S1 Sb4 Se2 Te3 (Cm) (+4.5% biaxial strain in the (010) plane, other dimensions held) was studied in DFT (PBEsol) (remark: doubtful: the average over energy may be far from the value at the Fermi level itself, and can even change the other way), where its density of states within about 0.2 eV of the Fermi level equals 0.208 states/eV per atom.
Mo1 S4 Zr1 (P-6m2) was studied in LDA (VWN) (remark: doubtful), where its density of states within about 0.2 eV of the Fermi level equals 0.160 states/eV per atom.
Experiment gives Al0.5Ga1.5O3 (alloy, monoclinic beta, C2/m) a band gap of 5.15 eV (film, XPS energy loss onset). Within DFT (PBEsol), Al1 Ga3 O6 (Cm) (+1.2% uniaxial strain along [100]) is found to have a calculated smallest direct gap of 2.634 eV.
Within DFT (r2SCAN), Si3 Sn1 (P-4m2) is found to have a volume of 23.5 Å³/atom.
Within rev-vdW-DF2, C1 Ge1 Sn1 Zr1 (P3m1) is found to have an energy of formation of 0.38 eV/atom.
Cs1 Cu1 H2 O2 (C2) was studied in DFT (r2SCAN), where its mean electron mass equals 0.69 m_e.
Within vdW-DF-cx, As2 Ge1 S2 Te2 (R3m) is found to have a mean electron mass of 0.14 m_e.
C5 Ta3 Ti2 (I4/mmm) was studied in DFT (r2SCAN), where its calculated band gap equals 0.00 eV.
S4 Se2 Sn3 (Cm) (-2.25% biaxial strain in the (001) plane, other dimensions held) was studied in DFT (LDA) (remark: doubtful), where its mean electron mass equals 0.29 m_e.
Ag2 In1 Sn1 (Cmmm) (+1% biaxial strain in the (010) plane) was studied in DFT (r2SCAN) (remark: doubtful), where its density of states within about 0.2 eV of the Fermi level equals 0.292 states/eV per atom.
Within DFT (PBEsol), Ca2 H3 N1 O6 (P-62m) (remark: doubtful: the cell is unstable against strain in DFT) is found to have a bulk modulus of 69 GPa.
Cl2 Mo1 P2 W1 (P-6m2) (at 3 GPa) was studied in DFT (LDA), where its density of states within about 0.2 eV of the Fermi level equals 0.668 states/eV per atom.
L12 LaPd3 was studied in PET-OMat-S (machine-learned potential), where its shear modulus (Hill average) equals 45.07 GPa, its Young's modulus (Hill average) equals 118.6 GPa, its elastic constant C11 equals 161.4 GPa, its elastic constant C12 equals 79.84 GPa and its elastic constant C44 equals 48.16 GPa.
Within DFT (r2SCAN), GeSi7 (I-42m) is found to have an elastic Debye temperature of 599.9 K.
TiWN2 (R-3m) (at 6 GPa) was studied in r2SCAN+rVV10, where its calculated band gap equals 0.00 eV.
Within SevenNet-l3i5 (machine-learned potential), Co2ZrSi6 (Immm) is found to have a bulk modulus of 150 GPa.